Calculated properties

crystal & space group & method & mean atomic volume [Å³/atom] & expt. \\
\hline
BaHfF6 & Cmme, #67 & r²SCAN & 14.8 & - \\
FeTc3O12 & R-3c, #167 & r²SCAN & 18.1 & - \\
CsTaSe3 & Pnma, #62 & r2SCAN+rVV10 & 29.6 & - \\
Cs2LiNbS4 & P-1, #2 & HSEsol & 30.2 & volume 30.37 Å³/atom (diffraction) \\
Zr2OsCu & Fm-3m, #225 & r²SCAN & 17.5 & - \\
ordered AlAs0.25P0.75 & Pm, #6 & HSEsol & 20.8 & - \\
Cs2GeSe3 & C2/m & GGA-PBE & 40.6 & - \\
KFeSc2S5 & P3m1, #156 & r²SCAN & 21.3 & - \\
ThWOs2 & R-3m, #166 & r²SCAN & 18.9 & - \\
CsBaSb & P-62m, #189 & r2SCAN+rVV10 & 46.4 & - \\
Sn3Ir2S3 & R-3 & r2SCAN+rVV10 & 21.0 & - \\
InTaSe2 & P-6m2, #187 & r2SCAN+rVV10 & 23.4 & - \\
LuOCl & P213, #198 & r2SCAN+rVV10 & 16.9 & - \\
MnO(OH)2 & P-1 & r2SCAN+U & 8.3 & - \\
Li2MgH4 & Cmmm, #65 & r²SCAN & 10.2 & - \\
NdThAs2S2 & P4mm, #99 & GGA-PBE & 22.6 & - \\